Calculated properties

Task: estimate the DFT-r2SCAN result for VS (Pnma) (+1.5% shear strain between [001] and [100]).
Answer: density of electronic states g(E) within roughly 0.2 eV on either side of the Fermi level 0.870 states/eV per atom, energy difference ΔE with respect to the unstrained lattice 1.171 meV per atom and shearing stress (τ) 1.834 GPa

Q: What does DFT-PBEsol give for Ge2SeS2 (Cc)?
A: The ΔHf is -0.21 eV atom⁻¹.

Task: estimate the DFT-PBEsol result for Sc2AuGa3 (P3m1).
Answer: ΔHf -0.72 eV atom⁻¹

Q: What does PBEsol+U give for HgAu2SiTe4 (No. 121)?
A: The K0 is 55 GPa.

Task: estimate the DFT-HSE06 result for La4Cu3Ge (Pmm2).
Answer: volume 26.0 Å3/atom

Task: estimate the DFT-HSE06 result for Ga2AgPt2 (No. 164) (in the Pt2ZnGa2 lattice) (remark: without LO-TO splitting).
Answer: maximum zone-center phonon frequency (no LO-TO splitting) 224 cm⁻¹

Q: What does mBEEF give for InZr4C2S (No. 187)?
A: The calculated energy band gap is 0.00 eV.

Task: estimate the DFT (LDA) result for Hf3TiCN3 (Pm-3m).
Answer: K0 296 GPa

Q: What does DFT (LDA) give for MgCu2ZnGa2 (P-3m1)?
A: The ΔHf is -0.07 eV atom⁻¹.

Task: estimate the DFT (LDA) result for TiHfSi (No. 129) ([110] axis strained uniaxially by +1.6%).
Answer: density of electronic states g(E) within roughly 0.2 eV on either side of the Fermi level 0.797 states/eV per atom, energy difference ΔE with respect to the unstrained lattice 2.727 meV per atom and uniaxial stress σ (positive in tension) 3.585 GPa

Q: What does DFT (LDA) give for zinc blende ZnSe ([001] axis strained uniaxially by +1.5%)?
A: The min. optical phonon freq. at Γ (imag. as negative) is 216.8 cm⁻¹.

Q: What does PET-MAD-S 1.6 (machine-learned potential) give for Ga2Na2S2TeSe (No. 6)?
A: The volume is 27.6 Å3/atom.

Task: estimate the DFT-r2SCAN result for NiP (nickel monophosphide) (No. 63) (remark: doubtful: the average over energy may be far from the value at the Fermi level itself, and can even change the other way).
Answer: density of electronic states g(E) within roughly 0.2 eV on either side of the Fermi level 0.389 states/eV per atom

Q: What does DFT-PBEsol give for PdRaBr6 (No. 166)?
A: The min. optical phonon freq. at Γ (imag. as negative) is -30.36 cm⁻¹.

Task: estimate the DFT-r2SCAN result for PtNb (No. 123).
Answer: volume 16.2 Å3/atom

Task: estimate the DFT-r2SCAN result for GaBiTeO6 (No. 149).
Answer: a 5.163 Å, lattice constant c 5.009 Å, crystal density 7.212 g/cc and mean nearest-neighbour distance 1.987 Å
In the lab, it shows a = 5.107, c = 4.932 Å (single crystal).

Q: What does SevenNet-l3i5 (machine-learned potential) give for PbB2ZrS6 (No. 148)?
A: The K0 is 43 GPa.

Task: estimate the DFT-r2SCAN result for lithium niobite (LiNbO2).
Answer: ε(0) 14.8

Q: What does DFT-PBEsol give for Sc4Ga3Si5 (Cm)?
A: The speed of sound (shear waves, polycrystal) is 3.661 km/s and the θD from the mean sound velocity is 472.3 K.

Task: estimate the DFT-HSE06 result for ZnAgCuSiSTe3 (No. 1).
Answer: ΔHf -0.34 eV atom⁻¹

Task: estimate the PET-OMat-S (machine-learned potential) result for SrYAu2Ga2 (P-3m1) (remark: without LO-TO splitting).
Answer: maximum zone-center phonon frequency (no LO-TO splitting) 175 cm⁻¹

Q: What does DFT-PBEsol give for delta′-niobium mononitride ([1-100] axis strained uniaxially by +0.75%)?
A: The density of electronic states g(E) within roughly 0.2 eV on either side of the Fermi level is 0.208 states/eV per atom, the average Fermi velocity is 4.733 10⁵ m/s, the energy difference ΔE with respect to the unstrained lattice is 0.966 meV per atom and the uniaxial stress σ (positive in tension) is 3.829 GPa.

Task: estimate the optPBE-vdW result for Al2GaIn3N6 (No. 156) (remark: without LO-TO splitting).
Answer: maximum zone-center phonon frequency (no LO-TO splitting) 768 cm⁻¹

Q: What does PBEsol+D3 give for Ga4InAlP2As4 (No. 21)?
A: The direction-averaged hole mass mh (harmonic mean) is 0.163 mₑ.

Q: What does SevenNet-0 (machine-learned potential) give for CrN (chromium mononitride) (No. 189)?
A: The volume is 9.1 Å3/atom.
Experimentally, CrN (Fm-3m) has a volume of 8.92 Å³/atom (diffraction).

Task: estimate the MACE-MPA-0 (machine-learned potential) result for Sc3GeSe2 (No. 71) ([100] axis strained uniaxially by -3%).
Answer: energy difference ΔE with respect to the unstrained lattice 6.085 meV per atom and uniaxial stress σ (positive in tension) -3.150 GPa

Task: estimate the DFT-r2SCAN result for Ga5IrSc (No. 123).
Answer: volume 17.0 Å3/atom

Task: estimate the RPA@r2SCAN result for Ti2TaZr (No. 225).
Answer: ΔHf 0.15 eV atom⁻¹

Q: What does DFT-PBEsol give for Bi4Sc6SeS (No. 12)?
A: The density of electronic states g(E) within roughly 0.4 eV on either side of the Fermi level is 0.460 states/eV per atom, the G_VRH is 38.45 GPa, the isotropic Young's modulus in the Voigt–Reuss–Hill (VRH) scheme is 98.06 GPa, the largest normal-mode wavenumber at the simulation cell's Brillouin-zone center is 279.5 cm⁻¹, the mixing energy relative to Sc3Bi2Se and Sc3Bi2S in the Immm structure is 0.619 meV per atom and the Poisson's ratio (Hill) is 0.275.

Task: estimate the DFT-r2SCAN result for SnSrNaK (No. 216).
Answer: electron effective mass 0.29 mₑ

Task: estimate the WC result for NbSi2C3 (No. 119).
Answer: density of electronic states g(E) within roughly 0.2 eV on either side of the Fermi level 0.462 states/eV per atom

Q: What does DFT-PBEsol give for RuPtAl2 (P4/mmm)?
A: The θD from the mean sound velocity is 451.2 K.